Calculated properties

At the r²SCAN level, skutterudite IrP3 (Im-3) (at 300 K) shows a frequency below which heat is carried in 100 nm grains (50%) of 105 cm-1 and a frequency below which heat is carried in 100 nm grains (90%) of 258 cm-1.
At the r2SCAN with HSE06 band edges level, N on Bi's site in half-Heusler ScNiBi (F-43m) (remark: further charges may be stable) shows a unpaired electrons (charge -1) of 1 and a unpaired electrons (charge -2) of 0.00.
At the r2SCAN+rVV10 level, Sn$_{2}$Mg$_{2}$As$_{3}$P (C2) shows a rms displacement along one axis at 0 K (Mg) of 0.061 Å, a rms displacement along one axis at 0 K (Sn) of 0.040 Å, a rms displacement along one axis at 0 K (As) of 0.044 Å and a rms displacement along one axis at 0 K (P) of 0.052 Å.
According to r2SCAN + spin-orbit coupling, V$_{2}$CaO$_{4}$ (C222$_{1}$) has a magnetic anisotropy constant of 0.15 MJ/m³ and a magnetic anisotropy energy of 0.035 meV per magnetic atom.
At the r2SCAN+rVV10 level, triclinic C16H20AuN4NaO4S6 (P-1, No. 2) shows a field gradient Vzz (Au) of 18.5 ×10²¹ V/m² and a field gradient's asymmetry (Au) of 0.68.
According to r²SCAN, SnIn$_{5}$ (R32) has an energy above hull of 69 meV/atom.
According to r2SCAN + spin-orbit coupling, Pt$_{12}$Mn$_{3}$Ti (P4/mmm) has a magnetic anisotropy constant of -0.21 MJ/m³ and a magnetic anisotropy energy of -0.10 meV per magnetic atom.
According to r2SCAN + spin-orbit coupling, electrons in strontium hexaaluminate (Al$_{12}$SrO$_{19}$) has a Seebeck coefficient at 900 K (doping 1e+18 per cm³) of -535 μV/K, a Seebeck coefficient at 900 K (doping 1e+19 per cm³) of -338 μV/K and a Seebeck coefficient at 900 K (doping 1e+20 per cm³) of -156 μV/K.
According to r²SCAN, Y3Mg3PdAu2 (P-62m) has a quadrupole coupling size (Au) of 207 MHz and a highest NQR line (Au) of 104 MHz.
At the HSE level, fluorine incorporated on the selenium sublattice in CdCu$_{2}$SiSe$_{2}$S$_{2}$ (C2) shows a transition level above valence band (+1/0) of 1.75 eV, a transition level below conduction band (+1/0) of 0.11 eV, a transition level above valence band (0/-1) of 1.77 eV and a transition level below conduction band (0/-1) of 0.09 eV.
According to r²SCAN, the 197Au Mössbauer spectrum of AuCu$_{2}$MgSc$_{4}$ (R$\bar{3}$m) has a quadrupole splitting (Au) of 0.90 mm/s, a field gradient Vzz (Au) of 8.48 ×10²¹ V/m² and a field gradient's asymmetry (Au) of 0.00.
At the r²SCAN level, AuIr$_{2}$Mg$_{8}$ (C2/m) shows a field gradient Vzz (Ir) of -9.03 ×10²¹ V/m², a field gradient's asymmetry (Ir) of 0.52, a quadrupole coupling size (Ir) of 178 MHz, a highest NQR line (Ir) of 93.1 MHz, a field gradient Vzz (Au) of 15.9 ×10²¹ V/m² and a field gradient's asymmetry (Au) of 0.99.
According to r²SCAN, CuNiSr$_{2}$N (P4/mmm) has an elastic constant (C33) of 169 GPa.
According to r²SCAN, In$_{4}$IrRhY$_{2}$ (Amm2) has a field gradient Vzz (Ir) of -8.95 ×10²¹ V/m², a field gradient's asymmetry (Ir) of 0.50, a quadrupole coupling size (Ir) of 177 MHz and a highest NQR line (Ir) of 91.8 MHz.
According to HSE, Dy3FeGaS7 (P63) (remark: 4f levels left out) has a calculated least direct gap of 2.79 eV.
According to r²SCAN, OsSnLi$_{4}$O$_{6}$ (C2) has a calculated band gap of 0.56 eV.
At the r²SCAN level, KF5 (P-1) shows an electrons per atom (filled shells, K 3p) of 6.0, a band centre from the valence band top (filled shells, K 3p) of -9.57 eV, an electrons per atom (filled shells, F 2p) of 5.1 and a band centre from the valence band top (filled shells, F 2p) of -2.26 eV.
According to HSE, V on Ca's site in SrCa2BiN (P4/mmm) has a transition level above valence band (+2/+1) of 0.05 eV, a transition level below conduction band (+2/+1) of 0.78 eV, a transition level above valence band (+1/0) of 0.55 eV and a transition level below conduction band (+1/0) of 0.27 eV.
At the G0W0 from r2SCAN, plus r2SCAN's shift by spin-orbit coupling level, tetragonal InAgS$_{2}$ (at the r²SCAN equilibrium geometry) shows a calculated least direct gap of 1.70 eV. Measurements on it find a band gap of 1.87 eV (chalcopyrite, direct).
According to G0W0 from r2SCAN, LuPrSe$_{3}$ (Cmcm) (r2SCAN+rVV10 optimized structure) (remark: 4f levels left out) has a calculated band gap of 1.42 eV. Experiment gives LuPrSe3 (Cmcm) a band gap of 1.56 eV (powder, diffuse reflectance).
At the r²SCAN level, the 193Ir Mössbauer spectrum of Cu$_{2}$IrSr (R3m) shows a quadrupole splitting (Ir) of 3.24 mm/s, a field gradient Vzz (Ir) of 21.0 ×10²¹ V/m² and a field gradient's asymmetry (Ir) of 0.00.
According to r²SCAN, HgCu$_{2}$Ba$_{3}$O$_{6}$ (P4/mmm) has a Neel temperature of 172 K.
At the r²SCAN level, Ga$_{2}$Pt$_{2}$ThLi (P$\bar{3}$m1) shows a field gradient Vzz (Pt) of 17.7 ×10²¹ V/m².
At the r2SCAN+rVV10 level, HgZnTe2 (Pmn21) shows a field gradient Vzz (Hg) of -3.01 ×10²¹ V/m², a field gradient's asymmetry (Hg) of 0.50, a quadrupole coupling size (Hg) of 28.1 MHz and a highest NQR line (Hg) of 14.6 MHz.